Simulation summary

As measured, ZrSi2 (Cmcm) has a work function of 3.9 eV. According to PBEsol, a C49 zirconium disilicide(001) slab (thickness t = 9.1 Å) has an E_vac − E_F of 4.39 eV.
At the PET-OMat-S (machine-learned potential) level, AlMn2Zn (P4/mmm) shows a V/N of 13.4 A^3/atom.
At the SCAN level, a rock-salt magnesium selenide(001) slab (thickness t = 5.4 Å) shows an electron affinity of 2.79 eV.
According to vdW-DF-cx, neutral niobium on the lithium site in ordered LiTa0.5Nb0.5O3 (Amm2) (30-atom cell, chemical potentials of the pure elements) (remark: doubtful: it includes the strain energy of another functional's geometry) has a ΔE_f of 3.31 eV.
According to r²SCAN, the neutral aluminum self-interstitial in Al2GaO6Sc (R3) (40 atoms per supercell) has a computed largest energy gap near the Fermi level of 3.064 eV and a computed HOMO-LUMO gap of 0.000 eV.
According to MACE-MPA-0 (machine-learned potential), Mg3SnSe4 (Pm-3m) has a V/N of 22.9 A^3/atom.
At the HSE06 level, HfPdSi (Pnma) shows a computed E_gap of 0.00 eV.
At the PBE level, B2 AgSc (Pm-3m) shows a DOS within ~0.2 eV of E_F of 0.870 states/eV per atom and an average Fermi velocity of 4.245 10⁵ m/s.
According to WC, GeMoSi (I4mm) has a DOS within ~0.2 eV of E_F of 0.125 states/eV per atom.
Experimentally, MgO (Fm-3m) has a mean surface energy of 1 J/m² (298 K, in vacuum or inert gas). According to PBE, the (110) surface of MgO (Fm-3m) (6.0 Å film) has a surface energy of 2.08 J m-2.
According to HSE06, an As2Ga3Sb(11-20) slab (P3m1) (thickness t = 8.4 Å) has an ionization energy of 5.21 eV.
According to PBE, a bismuth dopant on a selenium site (site 2 of 3) in Pt3SSe5 (R3) (doped with 20% bismuth) has a DOS within ~0.4 eV of E_F of 0.301 states/eV per atom.
According to PBE, the neutral iridium self-interstitial in iridium (27-atom cell, chemical potentials of the pure elements) has a ΔE_f of 10.86 eV.
As measured, undoped ZnTe (F-43m) has a band gap of 2.26 eV (bulk). At the PBEsol level, As substituting for Te in ZnTe (F-43m) (1 in 16) shows a computed largest energy gap near the Fermi level of 1.232 eV and a computed HOMO-LUMO gap of 0.000 eV.
In experiments on bulk Sb2SeTe2 (R-3m), the band gap is 0.34 eV (296 K, optical transmission). According to HSE03, an atomically thin sheet of tetradymite-type Sb2SeTe2 (1 ML) has a computed lowest direct bandgap of 1.157 eV.
At the PET-OMat-S (machine-learned potential) level, a cadmium dopant on a magnesium site in B6Mg2W (P6/mmm) (1 of 8 replaced) shows a substitution energy E_sub of 2.34 eV.
When CsBr (Pm-3m) is measured, the band gap is 7.3 eV (CsCl type, mostly low-temperature values). According to GW (G0W0 from PBE), B2 cesium bromide has a computed E_gap of 6.73 eV.
According to r²SCAN, a neutral vacancy on the chlorine sublattice (site 2 of 2) in ordered Cs0.5Rb0.5O3Cl (R3m) (30 atoms per supercell) has a computed largest energy gap near the Fermi level of 2.623 eV and a computed HOMO-LUMO gap of 1.798 eV.
At the r²SCAN+D3(BJ) level, S2SeZr (Pm) shows a V/N of 22.1 A^3/atom.
At the RPBE level, ordered Mg0.5Zn0.5SnO2 (P4/mmm) shows a V/N of 14.4 A^3/atom.
At the PBEsol level, Sn substituting for As in anti-Ruddlesden–Popper Ca4As2O (I4/mmm) (10% Sn) (remark: doubtful: the moment doesn't fit the electron count, so bands are partly filled on this k-mesh) shows a total magnetic moment per cell of 0.775 Bohr magnetons and a maximum local spin moment of 0.174 Bohr magnetons.
According to BLYP, the (010) surface of M'-YTaO4 (P2/c) (16.3 Å film) has an electron affinity of 3.14 eV.
At the PBEsol level, the (110) surface of HfTiO4 (I41/amd) (4.8 Å film) shows a computed lowest direct bandgap of 3.214 eV.
According to r²SCAN, Cd2PbSeTe2 (Cm) has a length of lattice vector a of 16.50 Å, a unit-cell edge length b of 4.559 Å, a cell parameter along the c axis of 11.21 Å, a ρ of 6.334 g/cm^3, an average nearest-neighbour interatomic distance of 2.773 Å and a conventional-cell β of 107.6 °.